Calculated properties

tetragonal CaSnS₂ (space group #129) (started as P21/m) was studied in HSE06, where its formation energy equals -1.3 eV/atom.
Within PET-OMAD-S (machine-learned potential), ZnHgSeTe (space group P3m1) is found to have a formation energy of -0.3 eV/atom.
MoAu5 (space group Cmmm) was studied in r2SCAN (remark: not the ground state), where its formation energy equals 0.2 eV/atom.
Within r²SCAN-L, triclinic Ag₂ScGaSSe₃ (space group #1) is found to have a formation energy of -0.8 eV/atom.
Pt3Au (space group P-6m2) was studied in PET-OMat-S (machine-learned potential), where its formation energy equals 0.0 eV/atom.
Within PET-OMat-S+D3(BJ) (machine-learned potential), monoclinic In₃GaAs₂Sb₂ (space group #8) is found to have a formation energy of -0.1 eV/atom.
Within PET-OMat-S (machine-learned potential), cubic LaAl₃ (space group #221) is found to have a formation energy of -0.3 eV/atom. In experiments on LaAl3 (P63/mmc), the formation enthalpy is -176 kJ/mol (powder, direct calorimetry).
tetragonal LaAg₄In₂ (space group #139) was studied in HSE06 (remark: doubtful: it includes the strain energy of another functional's geometry), where its formation energy equals -0.3 eV/atom.
Within PET-OMAD-S+D3(BJ) (machine-learned potential), tetragonal MgCd₄Se₅ (space group #82) is found to have a formation energy of -0.6 eV/atom.
cubic Mn₅Al₃ (space group #229) was studied in MACE-MPA-0 (machine-learned potential), where its formation energy equals -0.2 eV/atom.
monoclinic InGaNSb (space group #11) was studied in TM (remark: doubtful: it includes the strain energy of another functional's geometry), where its formation energy equals 0.1 eV/atom.
tetragonal Ni₂CuIn (space group #123) was studied in MACE-MPA-0 (machine-learned potential), where its formation energy equals -0.1 eV/atom.
Within N12, TaCuGaAl (space group Pmmm) is found to have a formation energy of -0.3 eV/atom.
Within r²SCAN+D3(BJ)-ATM, rhombohedral Ba₃SiSeS₃O (space group #160) is found to have a formation energy of -2.2 eV/atom.
CuAgV2O6 (space group R3) was studied in PBEsol, where its formation energy equals -1.7 eV/atom.
tetragonal NbNi₄ (space group #87) was studied in HSE06, where its formation energy equals -0.1 eV/atom.
Hf2Co4AgAu (space group I4/mmm) was studied in LDA (remark: doubtful: it includes the strain energy of another functional's geometry), where its formation energy equals -0.2 eV/atom.
tetragonal MgHgS₂ (space group #141) was studied in LDA (remark: doubtful: it includes the strain energy of another functional's geometry), where its formation energy equals -1.0 eV/atom.
orthorhombic CsCuCdSe₂ (space group #67) was studied in PET-OMat-S (machine-learned potential), where its formation energy equals -0.7 eV/atom.
orthorhombic Mg₂AlNO₂ (space group #36) was studied in r²SCAN+D3(BJ), where its formation energy equals -2.4 eV/atom.
Within PBEsol, orthorhombic TaMoN₂ (space group #31) is found to have a formation energy of -0.6 eV/atom.
Within PET-MAD-S 1.6 (machine-learned potential), trigonal SrRh₂Sb₂ (space group #154) is found to have a formation energy of -0.7 eV/atom.
Within MS1, monoclinic Tl₂BaCd₂O₄ (space group #12) is found to have a formation energy of -1.2 eV/atom.
BaSrSbI (space group R3m) was studied in r²SCAN+SOC, where its formation energy equals -1.7 eV/atom.